1. O5 Sb1 Ta1 (Cmcm, #63): DFT (PBEsol) (remark: without LO-TO splitting) highest optical phonon frequency at Γ 966 cm^-1
2. Al1 As2 Ga2 Sb1 (I4̄m2, #119): PET-MAD-S 1.6 (machine-learned potential) (remark: without LO-TO splitting) highest optical phonon frequency at Γ 361 cm^-1
3. O3 Pb1 Sn1 (P4mm, #99): rev-vdW-DF2 (remark: doubtful; without LO-TO splitting) highest optical phonon frequency at Γ 635 cm^-1
4. O6 Pb2 Sc1 Ta1 (Amm2, #38), (010)-plane biaxial strain: +3.6%, cell clamped out of plane: DFT (PBEsol) (remark: without LO-TO splitting) highest optical phonon frequency at Γ 671 cm^-1; vs experiment: unstrained O6 Pb2 Sc1 Ta1 (Fm-3m): highest zone-centre phonon 823 cm⁻¹ (single crystal, Raman scattering)
5. cubic Laves phase CaPd₂, pressurized to 1.5 GPa: SevenNet-l3i5 (machine-learned potential) (remark: without LO-TO splitting) highest optical phonon frequency at Γ 243 cm^-1
6. Sn3C5 (P-43m): PET-OMAD-S (machine-learned potential) (remark: without LO-TO splitting) highest optical phonon frequency at Γ 742 cm^-1
7. GaAs (R-3m), on the lattice of GaP: DFT (r2SCAN) (remark: without LO-TO splitting) highest optical phonon frequency at Γ 321 cm^-1; vs experiment: unstrained GaAs (F-43m): highest zone-centre phonon 269.1 cm⁻¹ (polycrystal, 295 K, micro-Raman)
8. zinc-blende ZnS (F-43m), -0.8% uniaxial strain along [001]: Stillinger-Weber (force field) (remark: without LO-TO splitting) highest optical phonon frequency at Γ 475 cm^-1; vs experiment: unstrained ZnS (F-43m): highest zone-centre phonon 278 cm⁻¹ (at 16 K, by Raman scattering)
9. Al2 Co1 Ta1 (I4/mmm, #139): PET-OMat-S (machine-learned potential) (remark: not the ground state; without LO-TO splitting) highest optical phonon frequency at Γ 330 cm^-1
10. L12 Pd3Au (Pm-3m), -1% biaxial strain in the (110) plane: EAM (force field) (remark: without LO-TO splitting) highest optical phonon frequency at Γ 196 cm^-1
11. La2BiAl3O9 (Cmmm): SevenNet-0 (machine-learned potential) (remark: without LO-TO splitting) highest optical phonon frequency at Γ 733 cm^-1
12. 2H-WSSe (P63mc), +2% biaxial strain in the (0001) plane, other dimensions held: PBE+D3(BJ) (remark: without LO-TO splitting) highest optical phonon frequency at Γ 408 cm^-1; vs experiment: WSSe (Janus 2H-type monolayer, P3m1): highest zone-centre phonon 423 cm⁻¹ (monolayer, 10 K, Raman)
13. Cl2 Co1, nanosheet, uniaxially strained by +0.75% along a shortest lattice vector: SevenNet-0 (machine-learned potential) (remark: without LO-TO splitting) highest optical phonon frequency at Γ 226 cm^-1
14. Ge3 N8 Zr3 (R3, #146): SevenNet-l3i5 (machine-learned potential) (remark: doubtful: it relaxed to a cell whose proportions differ from the given one's by over 8%; without LO-TO splitting) highest optical phonon frequency at Γ 761 cm^-1
15. Bi1 Li1 O6 Zr2 (P4/mmm, #123): MACE-MPA-0+D3(BJ) (machine-learned potential) (remark: without LO-TO splitting) highest optical phonon frequency at Γ 791 cm^-1
16. β-InSe (P6₃/mmc, #194), (0001)-plane biaxial strain: -4.5%, cell clamped out of plane: PBE+D3(BJ) (remark: without LO-TO splitting) highest optical phonon frequency at Γ 243 cm^-1; vs experiment: unstrained InSe (P63/mmc): highest zone-centre phonon 227 cm⁻¹ (micro-Raman at room temperature)
17. Cd2 Li1 (P6/mmm, #191): DFT (PBEsol) (remark: without LO-TO splitting) highest optical phonon frequency at Γ 215 cm^-1
18. Cd1 Na2 O4 Sn1 (P6̄m2, #187): MACE-MPA-0 (machine-learned potential) (remark: without LO-TO splitting) highest optical phonon frequency at Γ 613 cm^-1
19. zinc-blende InP (F-43m), -1% biaxial strain in the (001) plane: PET-OMat-S (machine-learned potential) (remark: without LO-TO splitting) highest optical phonon frequency at Γ 289 cm^-1; vs experiment: unstrained InP (zinc blende, F-43m): highest zone-centre phonon 305 cm⁻¹ (single crystal, 300 K, Raman scattering)
20. Ag1 Ga2 Li1 (Fm3̄m, #225): DFT (PBEsol) (remark: without LO-TO splitting) highest optical phonon frequency at Γ 298 cm^-1
21. Ti1 W1 (Cmmm, #65), under biaxial strain of +1.6% in the (010) plane: MACE-MPA-0 (machine-learned potential) (remark: without LO-TO splitting) highest optical phonon frequency at Γ 208 cm^-1
22. B1 O1 Sc1 Ta1 (P6̄m2, #187): MACE-MPA-0 (machine-learned potential) (remark: without LO-TO splitting) highest optical phonon frequency at Γ 531 cm^-1
23. trigonal Se: MACE-MPA-0 (machine-learned potential) (remark: without LO-TO splitting) highest optical phonon frequency at Γ 221 cm^-1; vs experiment: highest zone-centre phonon 237 cm⁻¹ (Raman-active A1 mode)
24. Hg2 Te3 Zn1 (Imm2, #44), under biaxial strain of +0.75% in the (010) plane: DFT-LDA (remark: without LO-TO splitting) highest optical phonon frequency at Γ 180 cm^-1